Simulation summary

orthorhombic InZnPdZr [Imm2] by WC → density of states within about 0.4 eV of the Fermi level 0.374 states/eV per atom
trigonal Nb2SrBa3O9 [P-3m1], +1% axial strain in the [11-20] direction by GW (G0W0@HSE06) → theoretical band gap 5.0 eV
monoclinic Ga2Te3 [P2_1/m] by DFT (r2SCAN) (remark: without LO-TO splitting) → highest zone-center phonon 248 cm-1
Hf2GeS4Se2 [Cm], -1% uniaxial strain along [010] by r²SCAN+rVV10 → volume 23 Å³/atom
AlN [P42/mnm], +2% biaxial strain in the (110) plane by DFT (PBEsol) → volume 11 Å³/atom [observed: unstrained AlN (P63mc): volume = 10.43 Å³/atom (diffraction)]
rhombohedral ordered Mg0.5Cd0.5O [R3m] by mBJ → theoretical band gap 2.4 eV
monoclinic In2ScAg3Se6 [C2/m] by DFT (PBEsol) → hole mass (harmonic mean over directions) 0.705 m_e, highest zone-centre vibration of the computed cell 267.5 cm⁻¹, energy of mixing from AgScSe2 and AgInSe2 in the R-3m structure 19.23 meV/atom
rhombohedral InBiO3 [R3c] by DFT (r2SCAN) → volume 15 Å³/atom [observed: InBiO3 (Pna21): volume = 13.99 Å³/atom (diffraction)]
tetragonal SnIn [P4/mmm], at 3 GPa by DFT (PBEsol) (remark: without LO-TO splitting) → highest zone-center phonon 113 cm-1
In2Al3P4As [R3m] by r²SCAN-L → theoretical band gap 0.9 eV
tetragonal ZnTi2Sb3 [P-4m2] by hybrid DFT (HSE06) → theoretical band gap 0.0 eV
tetragonal Ni2LaP2 [I4/mmm], (001) in-plane biaxial strain of +2% by HSEsol+SOC → theoretical band gap 0.0 eV [observed: unstrained Ni2LaP2 (I4/mmm): band gap = 0 eV (a metal, no gap)]
orthorhombic AlGaSc4N6 [Amm2], in the unit cell of Sc4InAlN6 by hybrid DFT (HSE06) → theoretical band gap 1.7 eV
trigonal Al3PAsSb [P3m1], (11-20) in-plane biaxial strain of +2.4% by B3PW91 → theoretical smallest direct gap 1.408 eV
trigonal MoNbS3Se [P3m1], +1.5% [11-20] uniaxial strain, lateral dimensions fixed by HSEsol → theoretical band gap 0.0 eV
rhombohedral Ga2Cd2O5 [R3m] by SCAN+rVV10 (remark: doubtful: the gap is so narrow that the bands may be inverted) → hole mass (harmonic mean over directions) 0.988 m_e
rhombohedral PdZrSi2 [R-3m] by hybrid DFT (HSE06) → elastic constant C13 104.9 GPa, elastic constant C33 181.5 GPa, elastic constant C44 76.26 GPa, Poisson's ratio (Hill average) 0.335, longitudinal speed of sound in a polycrystal 5.909 km/s, transverse speed of sound in a polycrystal 2.941 km/s
Hf2SnO6 [P-31m] by DFT (PBEsol) → highest zone-centre vibration of the computed cell 700.5 cm⁻¹
trigonal MoTaSe2Te2 [P3m1], (0001) in-plane biaxial strain of -1.6% by r²SCAN+rVV10 → density of states within about 0.2 eV of the Fermi level 0.477 states/eV per atom, energy relative to the unstrained cell 7.400 meV/atom, mean in-plane stress, positive in tension -3.092 GPa
trigonal TaSi5C6 [P3m1] by PET-OMat-S (machine-learned potential) → lowest optical phonon at the zone centre (negative if imaginary) 72.44 cm⁻¹
hexagonal VHfS2Te2 [P-6m2] by rVV10 → elastic constant C13 15.98 GPa, elastic constant C33 40.07 GPa, elastic constant C44 6.63 GPa, largest spin moment on one atom 0.986 μB, Poisson's ratio (Hill average) 0.313
cubic Mg6NPAs2 [Fm-3m] by GAM (remark: without LO-TO splitting) → highest zone-center phonon 503 cm-1
cubic GaAuYMg [F-43m], +1% axial strain in the [110] direction by MACE-MPA-0 (machine-learned potential) → energy relative to the unstrained cell 0.492 meV/atom, uniaxial stress, positive in tension 0.760 GPa
tetragonal PbCaCl4 [P4/mmm] by SevenNet-0 (machine-learned potential) → formation energy -1.8 eV/atom
PdGaIn4 [P4/mmm] by DFT (LDA) (remark: doubtful: it includes the strain energy of another functional's geometry) → formation energy -0.2 eV/atom
rhombohedral SnPb3STe3 [R3m], -1% axial strain in the [0001] direction by hybrid DFT (HSE06) → mean transverse strain 0.273 %
monoclinic LuAcNa2Te4 [P2/m] by hybrid DFT (HSE06) → density 5.846 g/cm³, mean distance to the nearest neighbour 3.164 Å, lattice constant a 7.921 Å, lattice constant b 4.556 Å, lattice constant c 7.990 Å, β of the conventional cell 109.2 °
Cu4SnPbTe6 [Cm] by DFT (LDA) → theoretical band gap 0.0 eV
GaAl2Bi3 [Imm2] by DFT (PBEsol) → formation energy 0.1 eV/atom
tetragonal MoTa4 [I4/m] by DFT (PBEsol) → elastic constant C33 313.9 GPa, elastic constant C44 65.09 GPa, Drude plasma energy (mean over directions) 6.711 eV, Drude plasma energy (in the basal plane) 6.194 eV, Drude plasma energy (along c) 7.641 eV, resistivity times mean free path, ρλ (mean over directions) 6.046 10⁻¹⁶ Ω m²
monoclinic Ni2Pd2V [C2/m] by DFT (r2SCAN) (remark: without LO-TO splitting) → highest zone-center phonon 244 cm-1
rhombohedral FeCsF6 [R-3m], in the unit cell of FrFeF6 by B3LYP → theoretical band gap 4.1 eV